We ran DFT (PBE) on NdS in Fm-3m (+1% biaxial strain in the (001) plane) and found that its density is 5.950 g/cc, its average distance from each atom to its closest neighbor is 2.885 Å, its minimum distance from S to its nearest neighbors is 2.885 Å, its longest center-to-vertex distance in the S coordination polyhedron is 2.920 Å and its ε⊥ (normal to the (001) plane) is -0.240 %. In the lab, unstrained NdS (cubic, Fm-3m) shows a density of 6.36 g/cm³ (theoretical density). When YPt2InP in P4/nmm is calculated with DFT (PBEsol), the density is 10.86 g/cc, the average distance from each atom to its closest neighbor is 2.630 Å, the unit-cell edge length a is 4.367 Å, the lattice constant c is 10.02 Å and the mean P-site bond distance (CN = 4) is 2.363 Å. When Hg2Cd2S3Se in P3m1 is calculated with r2SCAN meta-GGA, the density is 6.238 g/cc, the average distance from each atom to its closest neighbor is 2.572 Å, the unit-cell edge length a is 4.226 Å, the lattice constant c is 13.79 Å and the mean Cd-site bond distance (CN = 4) is 2.598 Å. When cubic perovskite lead titanium oxide is calculated with r2SCAN meta-GGA, the density is 8.231 g/cc, the average distance from each atom to its closest neighbor is 2.133 Å, the unit-cell edge length a is 3.940 Å and the mean Ti-site bond distance (CN = 6) is 1.970 Å. In experiments on it, a = 3.96 Å (cubic perovskite). In experiments on PbTiO3 (P4mm), the density is 7.9 g/cm³ (single crystal). When Sr2PbNbO6 in P4/mmm is calculated with DFT-LDA, the density is 6.522 g/cc, the average distance from each atom to its closest neighbor is 2.174 Å, the unit-cell edge length a is 5.941 Å, the lattice constant c is 4.122 Å and the mean Pb-site bond distance (CN = 6) is 2.199 Å. When TiMoN2 in P-3m1 is calculated with DFT (PBE), the density is 7.220 g/cc, the average distance from each atom to its closest neighbor is 2.147 Å, the unit-cell edge length a is 2.863 Å, the lattice constant c is 5.569 Å and the mean Ti-site bond distance (CN = 6) is 2.134 Å. We ran DFT (PBE) on Al2O3 in R-3 and found that its density is 3.695 g/cc, its average distance from each atom to its closest neighbor is 1.863 Å, its unit-cell edge length a is 4.841 Å, its lattice constant c is 13.55 Å and its shortest Al nearest-neighbor distance is 1.845 Å. Experiment gives Al2O3 (hexagonal close-packed oxygen (corundum), R-3c) a density of 3.96 g/cm³. When BaSrZr2O6 in Fm-3m (-2.4% biaxial strain in the (001) plane) is calculated with DFT-LDA, the density is 6.170 g/cc, the average distance from each atom to its closest neighbor is 2.195 Å, the minimum distance from Ba to its nearest neighbors is 2.848 Å, the longest center-to-vertex distance in the Ba coordination polyhedron is 2.901 Å and the ε⊥ (normal to the (001) plane) is 1.207 %. When HfPdSi in Pnma is calculated with DFT (PBEsol), the density is 11.01 g/cc, the average distance from each atom to its closest neighbor is 2.548 Å, the unit-cell edge length a is 6.522 Å, the lattice constant b is 3.850 Å, the lattice constant c is 7.520 Å and the mean Pd-site bond distance (CN = 6) is 2.604 Å. As measured, it has a = 6.57, b = 3.874, c = 7.565 Å (diffraction, on the paper's own axes). When NbTiN2 in P-6m2 is calculated with DFT (PBEsol), the density is 7.090 g/cc, the average distance from each atom to its closest neighbor is 2.143 Å, the unit-cell edge length a is 2.936 Å, the lattice constant c is 5.296 Å and the mean Nb-site bond distance (CN = 6) is 2.166 Å. When HfZr2S6 in Immm is calculated with DFT (PBEsol), the density is 5.204 g/cc, the average distance from each atom to its closest neighbor is 2.661 Å, the unit-cell edge length a is 4.376 Å, the lattice constant b is 6.174 Å, the lattice constant c is 13.07 Å and the mean S-site bond distance (CN = 4) is 2.674 Å. When Nb2Mo2S5Se3 in P3m1 is calculated with PBE+D3(BJ), the density is 5.685 g/cc, the average distance from each atom to its closest neighbor is 2.476 Å, the unit-cell edge length a is 3.264 Å, the lattice constant c is 24.54 Å and the mean Nb-site bond distance (CN = 6) is 2.539 Å.